Calculated properties

MnO2, (100) film, about 9 Å thick
functional: DFT-PBEsol
remark: not the ground state
magnetic moment: 1.00 μB per atom

WMoTe4 (space group P-6m2), Sc substituting for Mo, 1 in 4
functional: DFT-PBE
remark: doubtful: it includes the strain energy of another functional's geometry
energy of substitution: -0.77 eV

GeZrO₄ (space group P4/nbm)
functional: PBE0@PBE
calculated bandgap: 6.28 eV

Bi2Te2Se, neutral Bi-on-Te antisite in a sheet, 35-atom cell, from the pure elements
functional: DFT-PBE
defect formation enthalpy ΔHf: 1.33 eV

brannerite-type thorium titanate, (0 1 0) surface, film thickness 7.6 Å
functional: DFT-r2SCAN
ionization potential (IP): 6.69 eV

HfSiC₂ (space group Cm), Sc replacing Hf (ScHf) (site 4 of 5), dopant: Sc, 10%
functional: PBE0
M_tot per cell: 1 μ_B
maximum spin magnetic moment on a single atom: 0.121 μ_B

nickel cobalt sulphide (NiCo₂S₄) (space group I4₁/amd), neutral Co-on-Ni antisite defect (CoNi), 28-atom host supercell, chemical potentials taken from the elemental phases
functional: MACE-MPA-0 (machine-learned potential)
defect formation enthalpy ΔHf: 0.12 eV

Al₂GaInP₄ (space group R3m), (112̄0) surface, film thickness 9.8 Å
functional: DFT-r2SCAN
calculated bandgap: 1.30 eV

arsenious sulfide (As₂S₃) (space group C2/m), Se replacing As (SeAs) (6-fold site), on 1 of 12 sublattice sites
functional: rVV10
remark: doubtful
energy of substitution: 1.56 eV

TiIrSi2 (space group P21/m), neutral Ti vacancy, 32-atom cell
functional: DFT-PBEsol
density of electronic states g(E) within roughly 0.4 eV on either side of the Fermi level: 0.521 states/eV per atom

orthorhombic sodium borofluoride, (0 0 1) surface, film thickness 10.3 Å
functional: DFT-PBEsol
calculated lowest direct bandgap: 7.979 eV

wurtzite gallium monophosphide (space group P6₃mc)
functional: HSE06@PBE
calculated bandgap: 2.14 eV
measured: GaP (wurtzite, P63mc): band gap = 2.13 eV (nanostructure, 4 K)